First-principles data

Within DFT (PBEsol), CoAl [P213] (+4.5% biaxial strain in the (111) plane) is found to have a cell parameter a of 4.631 angstrom, a ρ_calc of 5.768 g/cm^3, a ⟨d_NN⟩ of 2.404 angstrom, a smallest first-neighbour distance of aluminum of 2.347 angstrom, a distance from Al to its farthest first-shell neighbor of 2.963 angstrom and a lattice strain Δd/d_0 of the (111) planes of -3.484 %. Experimentally, unstrained Co0.4989Al0.4989 (alloy, B2, Pm-3m) has a density of 6000 kg/m³ (polycrystal).

rock-salt AgBr (biaxially strained by +1% in the (111) plane) was studied in PW91 (remark: without LO-TO splitting), where its highest phonon wavenumber at q = 0 (without LO–TO splitting) equals 70 1/cm. As measured, unstrained AgBr (Fm-3m) has a highest zone-centre phonon of 85 cm⁻¹ (25 K, far-infrared reflection).

AlTaO4 [No. 65] (biaxially strained by +2% in the (100) plane) was studied in HSE06@PBE, where its calculated band gap equals 3.86 eV.

Within DFT (PBE), Co3Pd [C2/m] (no spin) is found to have an electronic DOS in a window of about ±0.2 eV centered on the Fermi energy of 2.485 states/eV per atom and an average v_F of 1.971 10⁵ m/s.

Within DFT (PBEsol), Sr2HfTiO6 [P4/mmm] (-1.6% biaxial strain in the (001) plane) is found to have a V/N of 12.5 Å^3/atom.

TlPb2 [P6/mmm] was studied in DFT-LDA (remark: doubtful), where its average v_F equals 9.452 10⁵ m/s.

Within PET-MAD-S 1.6+D3(BJ) (machine-learned potential), In3TeSeS [No. 8] (biaxially strained by -1% in the (100) plane) is found to have an energy relative to the unstrained structure of 0.890 meV per atom and an average in-plane normal stress (+ tensile, − compressive) of -0.486 GPa.

Within r2SCAN meta-GGA, ordered W0.5Mo0.5O3 [No. 6] (biaxially strained by -1.5% in the (001) plane) is found to have a calculated band gap of 1.49 eV.